Simulation summary

LiInI4O12 in P-1 | optB88-vdW | computed direct gap Eg,dir 3.272 eV [experimental value: band gap = 4.27 eV (optical diffuse reflectance)]
SrMgIrO₆ in P312, trigonal, Srᵢ[0] defect, 27-atom cell, from the pure elements | PBEsol | E_form -5.26 eV
TiSi₃C₄ (0 1 0) surface in Cm, monoclinic, 6.3 Å film | HSE06 | mean distance to the closest neighbouring atom 1.825 Å | vertical distance between the film's topmost and bottommost nuclei 4.997 Å | minimum interatomic distance 1.765 Å
LaNbPO (1 0 0) surface in P4/nmm, tetragonal, 12.0 Å film | HISS | DOS within ~0.2 eV of EF 0.243 states/eV per atom
BaIr2O6 in P-31m | PBEsol | DOS within ~0.4 eV of EF 0.607 states/eV per atom
orthorhombic CuGeO₃, two-dimensional (2D) nanosheet, 1 layer | rVV10+SOC (remark: not the ground state; doubtful) | maximum site-projected spin moment 0.000 μB
InSb-IV in Cmcm, orthorhombic, Ga_In defect (site 1 of 2), 1 in 12 | r2SCAN (remark: doubtful) | DOS within ~0.4 eV of EF 0.311 states/eV per atom
4H-PbI₂, Bi_Pb defect, 25% Bi | r2SCAN+D3(BJ) | lattice parameter a 4.679 Å | c lattice constant 13.72 Å | average of the 6 shortest interatomic distances from the doping site 3.183 Å | relative change in volume per atom 0.830 %
ZrPd₅Zn₄ (1 1 0) surface in P4/mmm, tetragonal, 8.5 Å film | SevenNet-0 (machine-learned potential) | specific surface energy 0.97 J/m^2
PdNiSn₄ (1 0 1) surface in P4/mmm, tetragonal, 3.7 Å film | r2SCAN | mean distance to the closest neighbouring atom 2.662 Å | vertical distance between the film's topmost and bottommost nuclei 1.745 Å | minimum interatomic distance 2.617 Å
Cd3S2Te in P3m1, (11-20) surface, 10.7 Å film | vdW-DF-cx | computed direct gap Eg,dir 1.256 eV
LaMn₂BSi₂ in P4/mmm, tetragonal, N_B defect, 1 in 4 | r2SCAN+rVV10 | substitutional energy -1.26 eV
BaSr3S4 in P4/mmm, (110) surface, 9.1 Å film | HSE06 | mean distance to the closest neighbouring atom 2.995 Å | vertical distance between the film's topmost and bottommost nuclei 6.349 Å | minimum interatomic distance 2.934 Å
Y₃Pt₂Ni, (110) surface slab, about 12 Å thick ({110} on the underlying cubic axes), with Au for the outermost Pt | PBEsol (remark: doubtful) | electron work function 3.25 eV
AgNiSO₄F in P-1, triclinic, v_Ni[0] defect (site 1 of 2), 32-atom cell | LAK | total magnetic moment per cell 4 μB | maximum site-projected spin moment 1.809 μB
Ta₅Mo₄Co, (110) surface slab, about 9 Å thick | HSE06 | computed band-gap energy 0.00 eV
Zr2Ni2Ag in P4/mbm, Co substituting for Ni, 1 in 12 | SevenNet-l3i5 (machine-learned potential) | substitutional energy 0.32 eV
YScN₂ in R3m, rhombohedral, v_Sc[0] defect (site 2 of 4), 48-atom cell | HSE06 (remark: doubtful: the moment doesn't fit the electron count, so bands are partly filled on this k-mesh) | computed largest gap near EF 0.743 eV | computed energy separation between the highest filled and lowest empty states 0.000 eV | total magnetic moment per cell 1.5 μB | maximum site-projected spin moment 0.274 μB
VSnS₄ in P2₁/c, monoclinic | PBEsol (remark: without LO-TO splitting) | highest Γ-point phonon frequency 331 cm⁻¹
scheelite-type ScVO4 in I41/a, (001) surface, 7.9 Å film | HSE06 | CBM depth below vacuum 4.86 eV
LaAu₂Zn₂ (1 0 0) surface in I4/mmm, tetragonal, 8.2 Å film | r2SCAN+SOC | electron work function 3.65 eV
KTl₂Br₃ (0 1 0) surface in Immm, orthorhombic, 9.8 Å film | HSE06 | mean distance to the closest neighbouring atom 3.288 Å | vertical distance between the film's topmost and bottommost nuclei 6.651 Å | minimum interatomic distance 3.241 Å
PtNi₂Al₃ (10-10) surface in P-3m1, trigonal, 3.6 Å film | r2SCAN | electron work function 4.32 eV
Zr₃Zn₄In₂ (0 1 0) surface in C2/m, monoclinic, 8.8 Å film | PBEsol | DOS within ~0.2 eV of EF 0.804 states/eV per atom
Ca2SnO4 in Pbam, Pb substituting for Sn, 1 in 4 | r2SCAN+rVV10 | substitutional energy 2.65 eV
Hf₃Rh₄In in R-3m, rhombohedral | HISS | DOS within ~0.4 eV of EF 0.474 states/eV per atom
CuNi2GeO6 in R3 | optPBE-vdW | magnetization M 0.30 μB per atom
Ba₂Zr₃O₈ (1 1 0) surface in C2/m, monoclinic, 17.2 Å film | r2SCAN+rVV10 | CBM depth below vacuum 1.11 eV
AlSb in F-43m, cubic, Ge_Al defect, 1 in 27 | r2SCAN+rVV10 (remark: doubtful) | substitutional energy 1.37 eV
1T-TiS2 in P-3m1, Pd substituting for Ti, 1 in 9 | HSEsol | computed largest gap near EF 0.680 eV | computed energy separation between the highest filled and lowest empty states 0.680 eV [experimental value: undoped TiS2 (C6, P-3m1): optical gap = 0.7 eV (298 K, Ti1+xS2, x near 0)]
half-Heusler TiPtGe, Ru_Ti defect, 1 in 8 | SevenNet-0 (machine-learned potential) | substitutional energy 3.07 eV
MgSc₂Hf (10-10) surface in R-3m, rhombohedral, 9.2 Å film | optPBE-vdW | electron work function 3.57 eV